First-principles data

r2SCAN run on Tl2PdCl3Br (space group Amm2, No. 38), +1.6% uniaxial strain along [001], other dimensions held finished: average distance from each atom to its closest neighbor = 2.621 Å, d_min(Cl–first shell) = 2.319 Å, maximum first-shell bond length around chlorine = 2.333 Å
HSEsol run on Ga3NAs2 (space group P3m1, No. 156), +2.4% biaxial strain in the (10-10) plane finished: atomic volume = 19 Å^3/atom
PET-MAD-S 1.6 (machine-learned potential) run on Li2Hg2PSb (space group R3m, No. 160), -1.5% uniaxial strain along [1-100] (remark: without LO-TO splitting) finished: maximum zone-center phonon frequency (no LO-TO splitting) = 305 cm⁻¹
MACE-MPA-0 (machine-learned potential) run on MgSnO3 (space group Cmcm, No. 63) finished: atomic volume = 11 Å^3/atom
PBEsol+D3(BJ) run on AuGaS2 (space group P42/m, No. 84) (remark: doubtful: it relaxed to a cell whose proportions differ from the given one's by over 8%) finished: atomic volume = 24 Å^3/atom
PBEsol run on fluorite-type PtSn2 (space group Fm-3m), +2.4% biaxial strain in the (110) plane finished: lowest zone-center optical phonon frequency (negative if imaginary) = 109.9 cm⁻¹
PBEsol run on PdCd (space group Pnma) finished: lowest zone-center optical phonon frequency (negative if imaginary) = 69.75 cm⁻¹
PBEsol run on Ba2TiPtO6 (space group Fm-3m, No. 225) finished: atomic volume = 13 Å^3/atom
PBEsol run on Sc2O2S (space group P-3m1, No. 164), -1.5% biaxial strain in the (0001) plane finished: E_strained − E_unstrained = 5.562 meV per atom, mean in-plane normal stress in the tension-positive convention = -4.405 GPa
PBEsol run on MgBeGe2Sb4 (space group I-4, No. 82) finished: formation energy = 0.0 eV atom⁻¹
PBEsol run on CdHg3Te4 (space group Amm2), +3.6% shear strain between [001] and [100] (remark: without LO-TO splitting) finished: maximum zone-center phonon frequency (no LO-TO splitting) = 145 cm⁻¹
LAK run on BaLuTe2 (space group P4/mmm, No. 123) finished: density of states N(E) averaged over approximately EF ± 0.2 eV = 0.568 states/eV per atom, average electron speed at the Fermi level = 5.481 10⁵ m/s
r2SCAN+D3(BJ)-ATM run on MgZn5O6 (space group P-3m1, No. 164), at 12 GPa finished: lowest zone-center optical phonon frequency (negative if imaginary) = 79.47 cm⁻¹, relative permittivity εr (electronic contribution, averaged over directions) = 4.259, n∞ (orientational average) = 2.064, double refraction (ne − no) = -0.018
WC run on PdIn (space group Pm-3m), -2% biaxial strain in the (111) plane finished: density of states N(E) averaged over approximately EF ± 0.2 eV = 0.339 states/eV per atom, average electron speed at the Fermi level = 10.28 10⁵ m/s, E_strained − E_unstrained = 10.00 meV per atom, mean in-plane normal stress in the tension-positive convention = -4.497 GPa
HSE06 run on Na2LiRhH6 (space group P-3m1, No. 164) (remark: without LO-TO splitting) finished: maximum zone-center phonon frequency (no LO-TO splitting) = 1934 cm⁻¹
HSE06 run on Na4H2ClBr (space group P2/m, No. 10), at 6 GPa finished: calculated minimum direct energy gap = 5.213 eV
r2SCAN+D3(BJ) run on 1T-SnSe2, at 1 GPa finished: unit cell dimension a = 3.809 Å, lattice constant c = 6.070 Å, ρ = 6.024 g/cc, average distance from each atom to its closest neighbor = 2.704 Å, d_min(Se–first shell) = 2.704 Å, maximum first-shell bond length around selenium = 2.704 Å [expt.: SnSe2 (P-3m1) at ambient pressure: a = 3.811, c = 6.137 Å (powder X-ray diffraction); SnSe2 (trigonal, P-3m1) at ambient pressure: density = 6.01 g/cm³]
HSE06 run on GaPSSe3 (space group P1, No. 1) finished: calculated minimum direct energy gap = 3.012 eV, hole effective mass (harmonic mean over directions) = 0.747 m_0, GH = 14.94 GPa, Young's modulus (Voigt–Reuss–Hill average) = 36.09 GPa, polycrystalline Poisson's ratio ν (Hill average) = 0.208, polycrystalline longitudinal sound velocity = 3.223 km s⁻¹
optB88-vdW run on Cu2HgSnSe2Te2 (space group Fmm2), +1% uniaxial strain along [010], other dimensions held finished: density of states N(E) averaged over approximately EF ± 0.2 eV = 0.145 states/eV per atom, E_strained − E_unstrained = 0.670 meV per atom, σ (uniaxial, tension positive) = 0.671 GPa
HISS run on LiZn2GaSe4 (space group I-42m) finished: calculated VBM–CBM gap = 3.2 eV
MACE-MPA-0 (machine-learned potential) run on Zn4SSeTe2 (space group P3m1, No. 156) finished: formation energy = -0.6 eV atom⁻¹
rVV10 run on GaSbOS2 (space group P4/nmm) finished: density of states N(E) averaged over approximately EF ± 0.2 eV = 0.204 states/eV per atom
TPSS run on NbMoCN (space group R3m, No. 160), at 10 GPa finished: density of states N(E) averaged over approximately EF ± 0.2 eV = 0.429 states/eV per atom, average electron speed at the Fermi level = 4.868 10⁵ m/s
rVV10 run on Sb2Sc2Se3STe2 (space group Cm, No. 8) finished: average electron effective mass = 0.60 m_0
PBEsol run on Na2HfF6 (space group P-31m, No. 162) finished: average electron effective mass = 0.57 m_0
HSE06 run on AgCuIn2Se3S (space group P1, No. 1) finished: atomic volume = 26 Å^3/atom
mBJ run on Li2PbGeSe4 (space group I-42m) finished: average electron effective mass = 0.34 m_0
optB88-vdW run on Cd5SnS4Se2 (space group P-3m1, No. 164) finished: calculated VBM–CBM gap = 0.0 eV
r2SCAN+rVV10 run on TiPt2S3Se3 (space group P3m1, No. 156), -4.5% biaxial strain in the (0001) plane, other dimensions held finished: density of states N(E) averaged over approximately EF ± 0.2 eV = 0.115 states/eV per atom
vdW-DF-cx run on Ge9C (space group R3m, No. 160), +1.6% uniaxial strain along [0001] finished: atomic volume = 22 Å^3/atom
OFR2 run on ScCo2Sn (space group Fm-3m, No. 225), at 15 GPa finished: net magnetization = 0.3 Bohr magnetons per atom [expt.: ScCo2Sn (Fm-3m) at ambient pressure: saturation moment per atom = 0.255 μB (at 4.2 or 5 K)]
HSE06 run on hexagonal WC (space group P-6m2), -1.5% biaxial strain in the (11-20) plane finished: calculated VBM–CBM gap = 0.0 eV [expt.: unstrained WC (P-6m2): band gap = 0 eV (a metal, no gap)]